We ran HISS on Y2RuCo3 (space group R-3m) (on the lattice of Sc2RuCo3) and found that its magnetic moment is 0.8 μB per atom. We ran r²SCAN on SrPtWO6 (space group P312) and found that its unit-cell edge length a is 5.254 Å, its lattice parameter c is 5.322 Å, its density ρ is 7.344 g cm⁻³ and its mean distance to the closest neighbouring atom is 2.003 Å. We ran r²SCAN on GaAlNAs (space group Pmn21) and found that its incompressibility is 105 GPa. We ran SCAN on HgTe (mercuric telluride) (space group F-43m) (at 4 GPa) and found that its average volume per atom is 31 A^3/atom. Experimentally, HgTe (F-43m) at ambient pressure has a volume of 33.70 Å³/atom (diffraction). When MgY3N (space group Pm-3m) is calculated with PBEsol+SOC, the electronic DOS in a window of about ±0.2 eV centered on the Fermi energy is 1.062 states/eV per atom. When Ca4NBiTe (space group Cmcm) is calculated with r²SCAN, the average volume per atom is 27 A^3/atom. We ran r²SCAN on ordered K0.5Rb0.5GaF3 (space group P1) and found that its low-frequency dielectric constant is 6. We ran PET-OMat-S (machine-learned potential) on TaAu2 (space group P2_1/m) and found that its ω_max(Γ) of the simulation cell is 155.1 cm⁻¹. We ran r2SCAN+D3(BJ) on Sc3VO4Br4 (space group Fmm2) and found that its mh* (harmonic average over directions) is 4.341 mₑ, its ω_max(Γ) of the simulation cell is 660.0 cm⁻¹, its maximum site-projected spin moment is 1.643 μB and its mixing enthalpy with respect to Pmmn ScOBr and Pmmn VOBr is 8.926 meV atom⁻¹. When ordered In0.6Al0.4P0.6As0.4 (space group Imm2) (-2% biaxial strain in the (001) plane) is calculated with GGA-PBEsol, the lowest zone-center optical phonon frequency (negative if imaginary) is 42.83 cm⁻¹. When Ir2CuZn3 (space group Cmmm) is calculated with HSE06, the electronic DOS in a window of about ±0.2 eV centered on the Fermi energy is 0.132 states/eV per atom. We ran r²SCAN on Zr3N4 (zirconium(IV) nitride) (space group R-3m) (+1.6% biaxial strain in the (0001) plane, other dimensions held) and found that its energy relative to the unstrained structure is 10.74 meV atom⁻¹ and its average in-plane normal stress (+ tensile, − compressive) is 8.775 GPa. We ran r2SCAN+D3(BJ) on HfPtS2Se2 (space group P-3m1) and found that its unit-cell edge length a is 3.663 Å, its lattice parameter c is 11.52 Å, its density ρ is 7.392 g cm⁻³ and its mean distance to the closest neighbouring atom is 2.524 Å. We ran r2SCAN+D3(BJ) on HfZrSe2Te2 (space group Cm) (-3% biaxial strain in the (100) plane) and found that its average volume per atom is 27 A^3/atom. When Ta (tantalum metal) (space group Im-3m) (+1% uniaxial strain along [001]) is calculated with LAK, the resistivity–mean free path product in the basal plane is 4.799 10⁻¹⁶ Ω m², the ρ × λ parallel to the c axis is 4.981 10⁻¹⁶ Ω m², the energy relative to the unstrained structure is 0.697 meV atom⁻¹ and the applied uniaxial stress (σ > 0 for tension) is 1.226 GPa. When BaIrSiO6 (space group P312) is calculated with mBEEF, the electronic DOS in a window of about ±0.2 eV centered on the Fermi energy is 0.343 states/eV per atom, the near-EF spin polarization is 40.51 % and the maximum site-projected spin moment is 1.332 μB. When MgBeGe2P4 (space group I-4) (+1% biaxial strain in the (110) plane) is calculated with PET-OMAD-S (machine-learned potential), the energy relative to the unstrained structure is 1.900 meV atom⁻¹ and the average in-plane normal stress (+ tensile, − compressive) is 1.513 GPa. We ran r2SCAN+D3(BJ) on SrThF6 (space group Fm-3m) (remark: without LO-TO splitting) and found that its highest optical phonon frequency at Γ is 564 cm⁻¹. When CaMg2N2O8 (space group P-3) is calculated with HSE06 (remark: without LO-TO splitting), the highest optical phonon frequency at Γ is 1178 cm⁻¹. When ordered K0.25Na0.75CN (space group Fmm2) is calculated with r²SCAN, the average volume per atom is 17 A^3/atom. When C40 vanadium disilicide (space group P6_422) is calculated with SevenNet-l3i5 (machine-learned potential), the average volume per atom is 13 A^3/atom. In experiments on it, the volume is 12.82 Å³/atom (diffraction). When PdSnS2 (space group R-3m) is calculated with WC, the average volume per atom is 19 A^3/atom. When CuHg2GaS4 (space group I-4) is calculated with PBEsol+U (remark: doubtful: the gap is so narrow that the bands may be inverted), the electron effective mass is 0.04 mₑ. We ran HISS+SOC on HfNCl (space group R-3m) and found that its calculated smallest valence-to-conduction band gap at the same k-point is 4.128 eV. Measurements on it find a smallest direct gap of 4.0 eV (powder, optical spectroscopy).